copper lead fluoride CuPbF6 (R-3) by DFT (PBEsol) → average volume per atom 14.8 Å^3/atom
(11-20) ordered Cd0.8Zn0.2Se surface (R3m), 4.2 Å film by DFT (PBEsol) → electron affinity (EA) 3.79 eV
SrAu3Ga (P4/nmm) by v2-sregTM → density of electronic states g(E) within roughly 0.4 eV on either side of the Fermi level 0.337 states/eV per atom
In4P3As (P3m1) by DFT-LDA → computed E_LUMO − E_HOMO 0.051 eV
Y-Sc compound YSc4 (I4/mmm) by r2SCAN meta-GGA → E_form 0.07 eV atom⁻¹
hafnium tantalum carbide HfTa3C2 (C2/m) by r2SCAN meta-GGA → theoretical density 14.39 g/cm^3, mean nearest-neighbour distance 2.205 angstrom, lattice constant a 10.04 angstrom, lattice parameter b 6.290 angstrom, c lattice constant 7.395 angstrom, lattice angle β of the conventional cell 132.6 °
KBiSSe (R3m), (11-20) surface, 10.4 Å film by r2SCAN meta-GGA → surface energy per unit area 0.44 J/m^2
In7As3Sb4 (Cm), neutral In-on-As antisite (site 2 of 3), 42-atom cell, from the pure elements by MACE-MPA-0 (machine-learned potential) → energy of formation 1.08 eV
strontium silver telluride SrAg2Te2 (C2/c) by r2SCAN+D3(BJ)-ATM (remark: doubtful) → electron effective mass 0.38 m0
K3NaP2O6F2 (P-3m1), neutral vacancy on the F sublattice (V_{F}), 42-atom cell, from the pure elements by SevenNet-l3i5 (machine-learned potential) → energy of formation 4.93 eV
Sc-Pd-Sn compound Sc2Pd2Sn (P4/mbm) by DFT (PBEsol) → K0 114 GPa
hafnium zirconium cobalt silicide HfZrCoSi2 (I-4m2) by DFT (PBEsol) → E_form -0.53 eV atom⁻¹
ordered In0.75Ga0.25Se (Pm), freestanding sheet, 2 layers by r2SCAN+D3(BJ) (remark: doubtful) → hole effective mass (harmonic mean over directions) 3.205 m0
calcium nickel oxide Ca2Ni3O8 (C2/m), (110)-oriented surface, 10.0 Å film by HSEsol → E_vac − E_VBM 6.50 eV
SrCuSF (P4/nmm), S-site Bi (Bi_{S}), 1 in 8 by HSE06 hybrid DFT → computed max. energy gap near EF 1.602 eV, computed E_LUMO − E_HOMO 0.000 eV, max. atomic spin moment ms 0.249 Bohr magnetons [lab value: undoped SrCuSF (P4/nmm): band gap 3.1 eV]
(110) indium(III) antimonide surface (P42/mnm), 8.4 Å film by GAM (remark: doubtful: it includes the strain energy of another functional's geometry) → surface energy per unit area 0.63 J/m^2